Formula  Symmetry  System  Functional  Remark  Highest Γ-point phonon frequency [cm-1]  experiment
Al6 As5 P1  P-4m2  -  PET-MAD-S 1.6 (machine-learned potential)  without LO-TO splitting  442  -
Ba3GeSe5  I4/mcm  -  r2SCAN  without LO-TO splitting  299  -
Ti3Mo2Pt  P4/mmm  -  optPBE-vdW  without LO-TO splitting  286  -
Cu2 La1 Lu1 O2 Se2  P4mm  -  PBEsol  without LO-TO splitting  489  -
Al7 As3 P2 Sb2  R3m  -  PBEsol  without LO-TO splitting  436  -
Nb2S5  C2/c  -  PBEsol  without LO-TO splitting  437  -
Ge1 Hf1 Mo1  Pnma  under biaxial strain of +1% in the (010) plane  SevenNet-0 (machine-learned potential)  without LO-TO splitting  236  -
Ba2 Lu1 O6 P1  Fm-3m  under biaxial strain of +1.6% in the (001) plane  r2SCAN  without LO-TO splitting  739  -
As3 B3 Ga1 P1  Cm  -  GFN1-xTB (tight binding)  without LO-TO splitting  680  -
Ba3CuN2O  P4/mmm  -  HSE06  without LO-TO splitting  644  -
SrThCl6  R-3  -  r2SCAN  without LO-TO splitting  302  -
Au2Ga2SeS3  Cm  -  PBEsol  without LO-TO splitting  367  -
Ga1 Ge3 Sb1 Te6  R3m  -  r2SCAN+rVV10  without LO-TO splitting  197  -
Ge1 N4 Si1 Sr2  I-4  -  PET-OMAD-S+D3(BJ) (machine-learned potential)  without LO-TO splitting  856  -
NaMgSb  F-43m  -  MACE-MPA-0 (machine-learned potential)  without LO-TO splitting  203  -
Li2 S3 Se1 Ta2  P3m1  +1.5% strain applied along the [1-100] axis  PBEsol  without LO-TO splitting  449  -
Ag2 Hf1 Ir1  P4/mmm  -  PBEsol  without LO-TO splitting  202  -
Li1 Te2 V1  P6_3/mmc  under biaxial strain of +2% in the (0001) plane  BEEF-vdW  doubtful: the result may have an error that comes from the set-up or the analysis; without LO-TO splitting  422  -
antifluorite lithium oxide  -  +1.5% strain applied along the [001] axis  PBEsol+D3(BJ)  without LO-TO splitting  581  unstrained Li2O (antifluorite, Fm-3m): highest zone-centre phonon 520 cm⁻¹ (powder, Raman spectroscopy)
Sc2RuPt  P4/mmm  -  SOGGA  without LO-TO splitting  339  -
B2 O3 S3 Sn1 Zr1  P1  -  HSE06  without LO-TO splitting  1325  -
gallium niobate (GaNbO4)  F-43m  -  N12  without LO-TO splitting  1017  -
Cd1 Hg1 S1 Te1  Cm  +2.4% shear, axes [010] and [001]  Stillinger-Weber (force field)  without LO-TO splitting  344  -
hexagonal Gd2O3  P-3m1  -1.2% biaxial strain in the (10-10) plane  PBEsol  without LO-TO splitting  477  unstrained Gd2O3 (Ia-3): highest zone-centre phonon 569 cm⁻¹ (powder, Raman)